First-principles data

Within r2SCAN, a two-dimensional structure of ordered VS1.5Se0.5 (isotropic in-plane strain of +4%) is found to have a maximum spin magnetic moment on a single atom of 1.164 Bohr magnetons, a total energy per atom referenced to zero strain of 37.11 meV per atom and an average in-plane stress σ_2D (+ tensile, − compressive) of 4.641 N/m.
hexagonal Ni5Sc (P6/mmm) was studied in r2SCAN, where its density of states within about 0.2 eV of the Fermi energy equals 0.759 states/eV per atom, its electron spin polarization in an energy window around E_F equals -53.54 % and its maximum spin magnetic moment on a single atom equals 0.495 Bohr magnetons.
trigonal Zr10Ge7 (P-31m) was studied in PBEsol, where its density equals 7.306 g/cc, its average nearest-neighbor distance ⟨d_NN⟩ equals 2.723 angstrom, its unit-cell parameter a equals 8.121 angstrom, its cell parameter along the c axis equals 5.654 angstrom and its mean first-shell distance ⟨R⟩ for the Ge site equals 2.978 angstrom.
Within LDA, SnSi2Ge3 (Cm) is found to have an energy relative to the Cm ordering with 44% unlike pairs of 4.921 meV per atom.
tetragonal NbTiSr2O6 (P4/mmm) was studied in SevenNet-0 (machine-learned potential), where its min. optical phonon freq. at Γ (imag. as negative) equals 77.76 cm^-1.
Experiment gives MgTe (P63mc) a band gap of 3.49 eV (β, wurtzite, direct). Within HSE03, wurtzite MgTe is found to have a calculated bandgap of 3.09 eV.
trigonal PtK2C2 (P-3m1) (shear strain of +1.8% between the [11-20] and [1-100] directions) was studied in PBE, where its average nearest-neighbor distance ⟨d_NN⟩ equals 2.123 angstrom, its smallest first-neighbour distance of platinum equals 1.972 angstrom and its maximum first-shell bond length around platinum equals 1.972 angstrom.
Within LDA, HfReSe4 (P2/m) is found to have a calculated bandgap of 0.00 eV.
orthorhombic MoNbTi2Si4 (Pmm2) was studied in PBEsol, where its density of states within about 0.2 eV of the Fermi energy equals 0.513 states/eV per atom.
Within rigid-ion Morse (force field), trigonal Zn5MgO6 (P31m) ((0001) in-plane biaxial strain of -2.25%) is found to have a volume of 11.5 Å^3/atom.
Within PBE, GeIn2S2Te2 (Imm2) (on the lattice of GeAs2S2Te2) (remark: doubtful) is found to have a density of states within about 0.2 eV of the Fermi energy of 0.249 states/eV per atom.
hexagonal YMg4Ca (P-6m2) was studied in PBEsol, where its volume equals 26.3 Å^3/atom.
Within PBE, orthorhombic SnCa (Cmcm) (uniaxial strain ∥ [001]: -1%) is found to have a volume of 30.5 Å^3/atom.
orthorhombic Cr3Mo (Cmmm) (uniaxial strain ∥ [010]: +1%) was studied in SevenNet-l3i5 (machine-learned potential), where its total energy per atom referenced to zero strain equals 0.674 meV per atom and its uniaxial stress (tension positive) equals 1.738 GPa.
As measured, TaC (Fm-3m) has a C44 of 153 GPa (B1, single crystal, ultrasonics), a Poisson's ratio of 0.24 (face centered cubic) and a Debye temperature of 573 K (from elastic constants, per gram-atom basis, average or preferred value). Within AM05, rock-salt TaC (Fm-3m) is found to have an elastic constant C44 of 181.5 GPa, an isotropic Poisson ratio (VRH) of 0.230, an aggregate compressional wave velocity V_P of 6.683 km s⁻¹, an isotropic aggregate V_S of 3.956 km s⁻¹ and a Debye temperature Θ_D from the average sound velocity of 588.4 K.
In the lab, GaInO3 (β-Ga2O3 type, C2/m) shows a band gap of 3.3 eV (approximate). rhombohedral GaInO3 (R-3) was studied in PBE, where its calculated smallest direct gap equals 1.723 eV.
Within PBEsol, monoclinic ordered Ge1.5Si1.5N4 (C2) (uniaxial strain ∥ [001]: +1.6%) is found to have a total energy per atom referenced to zero strain of 1.595 meV per atom and a uniaxial stress (tension positive) of 3.118 GPa.
Within GFN1-xTB (tight binding), orthorhombic ordered Hf0.25Ti0.75O2 (C222) (pressure: 12 GPa) is found to have a calculated smallest direct gap of 1.550 eV.
orthorhombic Li2SiO3 (Cmc2_1) ((001) in-plane biaxial strain of -3.6%) was studied in PBEsol, where its electron effective mass m* equals 0.55 m0.
Within PET-OMat-S (machine-learned potential), B2 AgSc (Pm-3m) is found to have an aggregate compressional wave velocity V_P of 4.150 km s⁻¹, an isotropic aggregate V_S of 1.918 km s⁻¹ and a Debye temperature Θ_D from the average sound velocity of 235.8 K.
Within PET-OMat-S+D3(BJ) (machine-learned potential), hexagonal CrSi2 (P6_422) (uniaxial strain ∥ [0001]: -1.2%) is found to have a total energy per atom referenced to zero strain of 1.904 meV per atom and a uniaxial stress (tension positive) of -4.353 GPa.
Li2VNbO6 (R3) was studied in PBE, where its hole effective mass (harmonic mean over directions) equals 2.747 m0.
Within PBE+U, orthorhombic Cu3MnK4F12 (Cmmm) is found to have a unit-cell parameter a of 8.225 angstrom, a unit cell dimension b of 16.49 angstrom and a cell parameter along the c axis of 4.142 angstrom.
In experiments on unstrained In2O3 (R-3c), the volume is 12.61 Å³/atom (diffraction). Within PET-OMAD-S+D3(BJ) (machine-learned potential), corundum-type In2O3 (R-3c) ((0001) in-plane biaxial strain of +2.4%) is found to have a volume of 12.8 Å^3/atom.
Within PET-OMat-S (machine-learned potential), orthorhombic AlTh (Cmcm) is found to have a volume of 26.8 Å^3/atom.
trigonal Al2MgCGe (P3m1) (pressure: 6 GPa) was studied in PBE, where its calculated bandgap equals 0.00 eV.
tetragonal Ga2Co3Fe3C (P4mm) was studied in PBE, where its calculated bandgap equals 0.00 eV.
rhombohedral InZnScO4 (R3m) (+1.5% biaxial strain parallel to (0001), zero out-of-plane strain) was studied in PBE, where its calculated bandgap equals 1.81 eV.
Within LAK, a sheet of HfZrSn4S12 is found to have a calculated smallest direct gap of 1.616 eV.
Within rev-vdW-DF2, hexagonal BN ((0001) in-plane biaxial strain of -2.25%) is found to have a total energy per atom referenced to zero strain of 32.79 meV per atom and a direction-averaged in-plane stress σ_ip (positive for tension) of -27.28 GPa.
cubic GaSi3 (Fm-3m) was studied in r2SCAN, where its formation energy per atom equals 0.65 eV atom⁻¹.
In experiments on unstrained Ag3In (Pm-3m), the volume is 17.79 Å³/atom (diffraction). Within LAK, Ag3In (P-3m1) (-1.2% biaxial strain in the (0001) plane) is found to have a volume of 20.7 Å^3/atom.